Simulation summary

- Sr2GaTaO6 (Fm-3m): PBEsol length of lattice vector a 7.887 Å, crystal density 7.065 g/cm³, nearest-neighbor distance averaged over all atoms 2.134 Å, shortest Ta–neighbor distance in the first coordination shell 1.974 Å, longest Ta bond length in the first coordination shell 1.974 Å
- ordered Sn0.25Si0.75O2 (#42), P = 3 GPa: PBE mean atomic volume 19.9 Å³ per atom
- cubic SnK2Br6: PET-OMAD-S (machine-learned potential) mean atomic volume 32.4 Å³ per atom
- AlB5N5P (#156), P = 8 GPa: GFN1-xTB (tight binding) (remark: doubtful: it relaxed to a cell whose proportions differ from the given one's by over 8%) mean atomic volume 8.8 Å³ per atom
- NbP (#109), +1.6% biaxial strain parallel to (001): PBE (remark: without LO-TO splitting) highest-frequency Γ mode without LO–TO splitting 378 cm-1 [experiment: unstrained NbP (non-centrosymmetric body-centred tetragonal (NbAs type), I41md): highest zone-centre phonon 389.2 cm⁻¹ (single crystal, 300 K, polarized micro-Raman)]
- ordered InP0.5As0.5 (#115): rSCAN energy per atom referenced to the Cm structure 1.59 meV atom⁻¹
- HfTaSi (#153): PBEsol DOS within ~0.2 eV of EF 0.689 states/eV per atom
- ordered Cd0.75Zn0.25O (#2), C2/m ordering: PBE calculated bandgap 0.00 eV [experiment: Cd0.75Zn0.25O (alloy, Fm-3m): optical gap 2.8 eV]
- GaBN2 (Pmm2), at 3 GPa: GW (G0W0@PBE) calculated bandgap 3.60 eV
- vacancy-ordered double perovskite SnCs2Cl6 (#225): vdW-DF-cx conduction-band effective mass 0.54 m_0
- Cd3S2Se (#10): PBEsol (remark: doubtful) DOS within ~0.4 eV of EF 0.110 states/eV per atom
- W3NbS8, two-dimensional (2D) nanosheet, +2.4% uniaxial strain along the shortest lattice vector: PBE WF 5.77 eV
- alpha-Fe: PBE DOS within ~0.2 eV of EF 0.934 states/eV per atom, average band velocity magnitude at EF 4.195 10⁵ m/s, spin polarisation in the vicinity of the Fermi level 45.41 %, largest atomic spin magnetic moment 2.137 μB [experiment: ordered moment 2.2 μB (bcc, for Fe, 0 K, neutron diffraction)]
- ZnCu2O4 (#141), -1.5% biaxial (100) strain at constant perpendicular cell length: PBEsol nearest-neighbor distance averaged over all atoms 1.849 Å, shortest Cu–neighbor distance in the first coordination shell 1.831 Å, longest Cu bond length in the first coordination shell 1.834 Å
- Zn2AgMg (#225), P = 8 GPa: PBEsol mean atomic volume 14.5 Å³ per atom
- moncheite (PtTe2): LDA mean atomic volume 23.8 Å³ per atom [experiment: volume 24.43 Å³/atom (diffraction)]
- ordered In0.5Al0.5As0.5Sb0.5 (#160): PBE DOS within ~0.2 eV of EF 0.047 states/eV per atom
- ilmenite-type SnMgO3 (#148): WC direction-averaged hole mass mh (harmonic mean) 1.830 m_0
- LiH (Fm-3m), -1% biaxial strain in the (111) plane: HSE06@PBE calculated lowest direct bandgap 3.958 eV
- YSc2InN4 (P2/m): HSE06 calculated lowest direct bandgap 1.857 eV
- Pd3FeB2 (#42): SevenNet-l3i5 (machine-learned potential) (remark: not the ground state) mean atomic volume 11.4 Å³ per atom
- In8CdPt (#21): SevenNet-l3i5 (machine-learned potential) formation energy from the elements -0.14 eV atom⁻¹
- RuZrPb2O6 (#225): SevenNet-0 (machine-learned potential) (remark: without LO-TO splitting) highest-frequency Γ mode without LO–TO splitting 753 cm-1
- ordered In0.25Ga0.75Se0.25S0.75 (#156), +1.6% biaxial (0001) strain at constant perpendicular cell length: LDA ΔE vs. the undeformed cell 4.530 meV atom⁻¹, average in-plane stress (σxx + σyy)/2 (tensile > 0) 2.006 GPa
- PCl3 (#173): HSE06@PBE calculated bandgap 5.16 eV
- ordered PbZr0.5Ti0.5O3 (#160): PBEsol conduction-band effective mass 1.19 m_0
- L12 Co3Ta (#221): PBEsol length of lattice vector a 3.588 Å, crystal density 12.87 g/cm³, nearest-neighbor distance averaged over all atoms 2.537 Å, shortest Co–neighbor distance in the first coordination shell 2.537 Å, longest Co bond length in the first coordination shell 2.537 Å [experiment: a = 3.647 Å (α, fcc), density 12.25 g/cm³ (α, Cu3Au type, X-ray density, metastable phase, X-ray diffraction)]
- Co2AgPd (P2/m), +0.5% uniaxial strain along [001]: PET-OMat-S (machine-learned potential) mean atomic volume 13.9 Å³ per atom
- FeB-type NiY, +0.75% biaxial strain parallel to (100): PBEsol mean atomic volume 19.4 Å³ per atom [experiment: unstrained NiY (Pnma): volume 20.34 Å³/atom (diffraction)]
- ReNbS2Se2 (#187), P = 6 GPa: PBE calculated bandgap 0.00 eV
- Sn2Cd2SeTe3 (Pmm2), -1.2% uniaxial strain along [001]: rev-vdW-DF2 DOS within ~0.2 eV of EF 0.218 states/eV per atom, ΔE vs. the undeformed cell 0.764 meV atom⁻¹, uniaxial stress (tension positive) -0.660 GPa
- Al5InP6 (#8): PBE+D3(BJ) calculated bandgap 1.85 eV